DFT results

monoclinic Cu2B2Te3S (C2) / PBEsol / volume: 19 Å³/atom
trigonal LaAgSeS (P3m1) / rMS-RPBEl / volume: 28 Å³/atom
trigonal ZrWS2Te2 (P3m1), at 2 gigapascals / rVV10 / volume: 23 Å³/atom
cubic TiRhCoZn (F-43m), at 20 gigapascals / r2SCAN / volume: 12 Å³/atom
monoclinic Mo3Ru (P2/m) / r2SCAN / volume: 15 Å³/atom
monoclinic Zn4S2SeTe (Cm) / LDA / volume: 21 Å³/atom
rock-salt SrO / PET-OMAD-S (machine-learned potential) / volume: 17 Å³/atom [experiment: volume = 17.01 Å³/atom (diffraction)]
monoclinic SbNSe (P21/c) / PET-OMAD-S+D3(BJ) (machine-learned potential) (remark: doubtful: the cell isn't fully relaxed) / volume: 28 Å³/atom
tetragonal Zr5VAu2 (P-4m2) / PET-OMat-S (machine-learned potential) (remark: not the ground state) / volume: 20 Å³/atom
TaAsO5 (P4/nmm) / PBEsol / volume: 13 Å³/atom
monoclinic W2TiMoSi4 (Pm) / MACE-MPA-0 (machine-learned potential) / volume: 14 Å³/atom
cubic Ag3Co4Si4 (I-43m) / MACE-MPA-0 (machine-learned potential) / volume: 15 Å³/atom
orthorhombic MoAu5 (Cmmm) / HSE06 (remark: not the ground state) / volume: 18 Å³/atom
LiZnH3 (R-3c) / MACE-MPA-0 (machine-learned potential) / volume: 10 Å³/atom
Au4S4I3Br (P1) / HSE06+D3(BJ) / volume: 26 Å³/atom
Cr2P2O7 (C2/m) / PBEsol (remark: not the ground state) / volume: 12 Å³/atom [experiment: Cr2P2O7 (C2/c): volume = 11.83 Å³/atom (140 K, diffraction)]
tetragonal SrCa2Cu (P4mm) / PBEsol / volume: 33 Å³/atom
rhombohedral BAlNAs (R3m) / PBEsol / volume: 12 Å³/atom
trigonal GaAl2BP4 (P3m1), +0.5% biaxial strain parallel to (0001) / SevenNet-0+D3(BJ) (machine-learned potential) / volume: 18 Å³/atom
tetragonal Ti2Co3NiAl6 (I4mm), at 1.5 gigapascals / PBEsol / volume: 13 Å³/atom
tetragonal CaPd2PSi (I4mm) / PBEsol / volume: 17 Å³/atom
tetragonal CdGeBi2 (I-42d) / r2SCAN / volume: 35 Å³/atom
tetragonal BaSe2S (P-421m), under uniaxial strain of -2% in the [100] direction / HISS / volume: 28 Å³/atom
orthorhombic In3AlN3As (Pmm2) / r2SCAN / volume: 17 Å³/atom
monoclinic SrLaO4 (Cm), +0.75% biaxial strain parallel to (100) / r2SCAN / volume: 16 Å³/atom
tetragonal SrCaTe2 (P4/mmm) / PET-OMAD-S+D3(BJ) (machine-learned potential) / volume: 32 Å³/atom
TaPd (P4/nmm), -1.6% uniaxial strain along [100] / HSE06 / volume: 16 Å³/atom
TaSiC2 (R3m) / SCAN+rVV10 / volume: 12 Å³/atom
SrLa2Se2F4 (I4/mmm) / PBEsol+D3(BJ) / volume: 18 Å³/atom
MgCd2S2Te (Imm2) / r2SCAN / volume: 28 Å³/atom
delafossite PdCoO2, -0.8% biaxial strain parallel to (10-10) / PET-OMat-S (machine-learned potential) / volume: 10 Å³/atom
Ag2ZnSnS4 (Pc) / PET-MAD-S 1.6 (machine-learned potential) / volume: 23 Å³/atom